DFT results

DFT-r2SCAN gives the (101) surface of Cs5CBr4 (P-1) an ionisation energy of 3.82 eV.
r²SCAN+U predicts that MoMn₂O₆ (Cm) has a largest atom-resolved magnetic moment of 3.32 Bohr magnetons, a saturation magnetization of 0.77 T and an energy of the lowest non-ferromagnetic order relative to the ferromagnetic state of 13 meV per magnetic atom.
r²SCAN+U predicts that HfCu₂F₈ (I422) has a calculated E_g of 3.77 eV.
r²SCAN+rVV10 gives Ga₂TeF₄ (P4/nmm) an atomic volume of 18.0 Å³ per atom.
DFT-r2SCAN gives Ge₂WO₅ (Cc) an E_f of -1.76 eV/atom.
DFT-r2SCAN predicts that NbCu₃S₄ (I4̄) has a density of 4.25 g cm⁻³, an energy relative to competing phases of 84 meV atom⁻¹ and an energy of cohesion of 4.37 eV/atom.
DFT-r2SCAN predicts that BaAl2TeO6 (P4mm) has an E_f of -2.52 eV/atom.
DFT-r2SCAN predicts that Zr3Ti2Mn3 (P6/mmm) (no spin) has an E_f of 0.06 eV/atom.
SCAN gives Ca₂Ba₂Sb₂O (I4/mmm) a density of 4.81 g cm⁻³.
r²SCAN+U predicts that MnO(OH) (Cc) has an atomic volume of 9.3 Å³ per atom. As measured, MnO(OH) (Pnma) has a volume of 8.72 Å³/atom (diffraction).
DFT-r2SCAN predicts that AlSi (Pmma) has an atomic volume of 18.1 Å³ per atom.
DFT-r2SCAN gives Cr₃V₂Si (Cmmm) an atomic volume of 12.7 Å³ per atom.
r²SCAN+rVV10 predicts that Bi2IrO5 (P21/c) has an E_f of -1.13 eV/atom.
r²SCAN+rVV10 predicts that Al₃CO₂ (P3) has an atomic volume of 10.4 Å³ per atom.
DFT-r2SCAN gives AgPS₄ (P1̄) an electronic dielectric permittivity ε_el (r2SCAN meta-GGA) of 7.55.
r²SCAN+rVV10 gives YZn3GaBi4 (P1) an E_f of -0.23 eV/atom.
DFT-r2SCAN predicts that ScSrO₂ (R3̄m) has a density of 5.09 g cm⁻³, an energy relative to competing phases of 196 meV atom⁻¹, an energy of cohesion of 5.87 eV/atom and a density of states at the Fermi level of 0.31 per eV per atom.
r²SCAN+U+rVV10 predicts that RuTiNi₂Cl₁₂ (P312) (remark: the magnetic order is undecided) has a largest atom-resolved magnetic moment of 1.66 Bohr magnetons, a saturation magnetization of 0.06 T and an energy of the lowest non-ferromagnetic order relative to the ferromagnetic state of -13 meV per magnetic atom.
DFT-r2SCAN predicts that a (101)-oriented surface of tetragonal V₅Si₃ has a work function Φ of 4.30 eV.
DFT-r2SCAN predicts that MoZrAlS₅ (R3m) (remark: the magnetic order is undecided) has a magnetization M of 0.02 Bohr magnetons per atom.
DFT-r2SCAN predicts that TlGaSe2 (I4/mcm) has an electronic dielectric permittivity ε_el (r2SCAN meta-GGA) of 8.49. Experiment gives TlGaSe2 (C2/c) an electronic permittivity of 7.84 (in the basal plane, 300 K, Wemple-DiDomenico fit to the visible and near-infrared index).
r²SCAN+U gives Re₂CrO₂F₇ (C2/c) (remark: the magnetic order is undecided) a magnetization M of 0.00 Bohr magnetons per atom.
r²SCAN+rVV10 gives NbBiSbSe₆ (P3m1) an atomic volume of 25.6 Å³ per atom.
DFT-r2SCAN gives HfInAuO₅ (P2₁/c) an E_f of -2.02 eV/atom.
r²SCAN+rVV10 gives TaGa₂Te₅ (P2₁/c) an E_f of -0.37 eV/atom.
DFT-r2SCAN predicts that calcite-type AlBO₃ (R3̄c) has a density of 3.60 g cm⁻³, an energy relative to competing phases of 1 meV atom⁻¹ and an energy of cohesion of 6.62 eV/atom.
r²SCAN+U gives Mg₂CuO₃ (Immm) a density of 4.74 g cm⁻³ and an energy relative to competing phases of 66 meV atom⁻¹.
DFT-r2SCAN gives hexagonal antiperovskite Ba₃SbN a calculated E_g of 1.12 eV.
DFT-r2SCAN gives Cr₂WV (Cmme) a density of 10.03 g cm⁻³, an energy relative to competing phases of 31 meV atom⁻¹, an energy of cohesion of 4.91 eV/atom and a density of states at the Fermi level of 0.46 per eV per atom.
DFT-r2SCAN gives PdLaSb (F4̄3m) a shear modulus G of 35 GPa and a Young's modulus of elasticity of 92 GPa.
AFQMC on cohesion (with the RPA's size correction) gives TiAlLiO₄ (Imma) an AFQMC cohesive energy of 6.07 eV/atom and a proportion of the cohesion energy arising from correlation effects of 36 %.
DFT-HSE06 gives Ba2NbMoO6 (P63/mmc) an atomic volume of 13.9 Å³ per atom.